First-principles data

With PBE+D3, we obtain for Ga<sub>3</sub>Al<sub>2</sub>P<sub>2</sub>As<sub>3</sub> (11-20) (space group R3m, rhombohedral) (film 4.0 angstroms in thickness) an ionization energy of 5.61 eV.

With DFT (PBE), we obtain for t-ZrO<sub>2</sub> (100) (film 10.8 angstroms in thickness) a conduction band minimum below the vacuum level of 2.58 eV. In the lab, ZrO2 (phase not stated) shows an electron affinity of 2.07 eV.

Calculations on Ti<sub>2</sub>Ta<sub>2</sub>NbVSi<sub>12</sub> (space group C2, monoclinic) with RPBE (remark: doubtful: it includes the strain energy of another functional's geometry) yield an alloy formation enthalpy from the P2 parent compounds TiTaVSi<sub>6</sub> and TiTaNbSi<sub>6</sub> of 1.290 meV atom⁻¹.

With GFN1-xTB (tight binding), we obtain for the neutral niobium vacancy (VNb) (site 3 of 3) in NbSSe (space group P-6m2, hexagonal) (simulation box of 36 atoms) a density of states within about 0.4 eV of the Fermi energy of 1.102 states/eV per atom.

With DFT (r2SCAN), we obtain for cadmium on the indium site (CdIn) in InP (1/16 substitution) a cell parameter a of 5.901 Å, an avg. dopant–NN distance (4 neighbors) of 2.559 Å and a relative change in mean atomic volume of -0.165 %.

With DFT (r2SCAN), we obtain for the (100) surface of Ti2IrNiSi2 (space group Pmn21) (7.4 Å film) an avg. NN distance r<sub>NN</sub> of 2.370 Å, a film thickness measured between the outermost atomic centers of 6.182 Å and a minimum distance between any two atoms of 2.191 Å.

Calculations on Sr<sub>2</sub>TiRuO<sub>6</sub> (space group I4/m, tetragonal) with SCAN (remark: doubtful: the cell and its end members may not have kept one structure) yield an alloy formation enthalpy from the I4/mcm parent compounds SrRuO<sub>3</sub> and SrTiO<sub>3</sub> of -16.61 meV atom⁻¹.

Calculations on an isolated sheet of Janus SnSSe (space group P3m1, trigonal) (5-layer stack) with rev-vdW-DF2 (remark: doubtful: the gap is so narrow that the bands may be inverted) yield a directional harmonic mean hole mass ⟨1/m<sub>h</sub>*⟩⁻¹ of 0.430 m_0.

Calculations on the neutral silver self-interstitial (Ag<sub>i</sub>) in rock-salt AgBr (space group Fm-3m, cubic) (simulation box of 32 atoms) with DFT (r2SCAN) yield a largest displacement of a host atom of 0.280 Å.

Calculations on HfZr<sub>2</sub>N<sub>3</sub> (001) (space group I4/mmm, tetragonal) (film 6.9 angstroms in thickness) with MACE-MPA-0 (machine-learned potential) yield a surface energy σ of 1.38 J m⁻².

Calculations on W<sub>3</sub>GeSi<sub>5</sub> (space group Cm, monoclinic) with PET-MAD-S 1.6 (machine-learned potential) yield a minimum optical phonon frequency ω<sub>min</sub> at the Γ point (imaginary modes negative) of 158.9 cm-1.

Calculations on CdCl2-type NiI<sub>2</sub> with rev-vdW-DF2 (remark: not the ground state) yield a largest on-site spin moment of 1.198 μB. When it is measured, the ordered moment is 1.6 μB (for Ni, 4.2 K, neutron diffraction).

With PET-OMat-S (machine-learned potential), we obtain for YZnSiN<sub>3</sub> (space group Cc, monoclinic) a bulk modulus B<sub>0</sub> of 151 GPa.

With DFT (r2SCAN), we obtain for LiYGa<sub>4</sub> (11-20) (space group P-6m2, hexagonal) (film 6.5 angstroms in thickness) a WF of 4.32 eV.

With DFT (PBEsol), we obtain for alpha-Sn a density of states within about 0.2 eV of the Fermi energy of 0.064 states/eV per atom.

With DFT (PBE), we obtain for arsenic on the selenium site (As<sub>Se</sub>) in a sheet of VSe<sub>2</sub> (dopant: As, 12.5%) a geometric thickness (center to center of the outermost atoms) of 3.238 Å, an avg. dopant–NN distance (3 neighbors) of 2.523 Å and a relative variation of the area per atom of -1.233 %.